Calculated properties

r2SCAN+rVV10 predicts that orthorhombic Cs2Se2 (space group Immm) has a volume per atom of 47.0 Å3/atom.
r2SCAN+rVV10 gives rhombohedral germanium monoselenide (space group R3m) a volume per atom of 22.9 Å3/atom. When GeSe (Pnma) is measured, the volume is 22.57 Å³/atom (diffraction).